Within PET-OMAD-S (machine-learned potential), BeSO4 (space group I-4) (at 8 GPa) is found to have a volume of 10 Å³/atom. In the lab, BeSO4 (I-4) at ambient pressure shows a volume of 11.59 Å³/atom (diffraction). HgBa2CoO4 (space group P4/mmm) (-0.75% uniaxial strain along [100]) was studied in PET-OMat-S (machine-learned potential), where its volume equals 19 Å³/atom. RhCo (space group P-6m2, hexagonal) (+2.4% biaxial strain parallel to (10-10), zero out-of-plane strain) was studied in SevenNet-l3i5 (machine-learned potential), where its lowest optical phonon at the zone centre (negative if imaginary) equals 117.3 cm⁻¹. CoN2 (space group P-3m1, trigonal) was studied in DFT-LDA, where its density of states within about 0.2 eV of the Fermi level equals 0.857 states/eV per atom and its mean Fermi velocity equals 3.161 10⁵ m/s.